Computed values

In5P2As3 (Imm2); r²SCAN; cell volume per atom 27.4 Å3/atom
V2MoRh (Fm-3m); r²SCAN+SOC; cell volume per atom 13.8 Å3/atom
Sc2Zr2CoNiZn2 (I4mm); r²SCAN; cell volume per atom 17.1 Å3/atom
SiSn (P63mc), (0001)-plane biaxial strain: +2%; r²SCAN; cell volume per atom 28.1 Å3/atom
Ti8ZnPt3 (C2/m); SevenNet-l3i5 (machine-learned potential); cell volume per atom 16.0 Å3/atom
η-AuSn4 (Ccce); r²SCAN+SOC; cell volume per atom 25.4 Å3/atom [observed: AuSn4 (Aea2): volume 24.84 Å³/atom (diffraction)]
Ga2S2Te (I41md); LDA; cell volume per atom 24.1 Å3/atom
ZrPtS2Se2 (C2/m); r²SCAN+rVV10; cell volume per atom 22.9 Å3/atom
Li5Cd4 (P-3m1); MACE-MPA-0 (machine-learned potential); cell volume per atom 18.9 Å3/atom
BaCaCu2Ga2 (P-3m1); r²SCAN+D3(BJ)+SOC; cell volume per atom 22.5 Å3/atom
In5NAs4 (Imm2); GFN1-xTB (tight binding); cell volume per atom 24.9 Å3/atom
HfZr4S3Se7 (P3m1); r²SCAN+rVV10; cell volume per atom 24.7 Å3/atom
SiS2 (Cc); PET-OMAD-S (machine-learned potential); cell volume per atom 22.9 Å3/atom [observed: SiS2 (I-42d): volume 21.34 Å³/atom (diffraction)]
Mo2ZrCN2 (I4/mmm); HSE; cell volume per atom 10.7 Å3/atom
HfZr3F8 (R3m); SevenNet-0+D3(BJ) (machine-learned potential); cell volume per atom 14.4 Å3/atom
LaNiAl (C2/m); r²SCAN; cell volume per atom 20.9 Å3/atom